Simulation summary

* ordered In₀.₇₅Ga₀.₂₅Sb (P4̄m2, #115): DFT-HSE06 volume 33 Å³/atom
* TiCs₂IBr₄Cl (I4mm, #107): DFT (LDA) volume 31 Å³/atom
* TaSi2 (Cmcm), on the lattice of ZrSi2: r2SCAN+SOC density of states within about 0.2 eV of the Fermi level 0.407 states/eV per atom
* ZnMgCdSSe₂ (Cc, #9), [010] axis strained uniaxially by +1.5%: MACE-MPA-0 (machine-learned potential) energy relative to the unstrained cell 0.883 meV/atom, uniaxial stress, positive in tension 0.733 GPa
* ZnHg₂CdTeS₃ (Amm2, #38), +2.25% shear deformation between [010] and [001]: DFT-r2SCAN mean distance to the nearest neighbour 2.485 Å, shortest distance from S to its first shell of neighbours 2.329 Å, longest distance from S to its first shell of neighbours 2.610 Å
* Mo₃Ru₂Nb (Amm2, #38): PET-OMAD-S (machine-learned potential) (remark: doubtful: the cell is unstable against strain in DFT) shear modulus (Hill average) 67.79 GPa, Young's modulus (Hill average) 186.8 GPa, Poisson's ratio (Hill average) 0.378, longitudinal speed of sound in a polycrystal 5.678 km/s, transverse speed of sound in a polycrystal 2.518 km/s, elastic Debye temperature 342.4 K
* InCu₂Eu₂ (Immm, #71): PET-OMat-S (machine-learned potential) shear modulus (Hill average) 21.98 GPa, Young's modulus (Hill average) 56.65 GPa, Poisson's ratio (Hill average) 0.289, longitudinal speed of sound in a polycrystal 3.118 km/s, transverse speed of sound in a polycrystal 1.699 km/s, elastic Debye temperature 196.1 K
* magnesite (MgCO3) (R-3c), -3% uniaxial strain along [1-100]: DFT-r2SCAN volume 9 Å³/atom; vs observed: unstrained MgCO3 (R-3c): volume = 9.30 Å³/atom (diffraction)
* AlS (C2/m): rev-vdW-DF2 highest zone-centre vibration of the computed cell 494.4 cm⁻¹
* B5P2AsBi2 (C2), at 10 GPa: DFT-PBEsol lowest optical phonon at the zone centre (negative if imaginary) 121.7 cm⁻¹, mean electronic relative permittivity 12.43, long-wavelength refractive index (mean over directions) 3.525
* ordered In₀.₅Al₀.₅N (R3̄m, #166), (112̄0) plane strained biaxially by +0.8%: DFT-PBEsol energy relative to the unstrained cell 1.751 meV/atom, mean in-plane stress, positive in tension 3.649 GPa
* ZnRuHf₂ (P4/mmm, #123): DFT-HSE06 (remark: without LO-TO splitting) highest zone-center phonon frequency 176 cm-1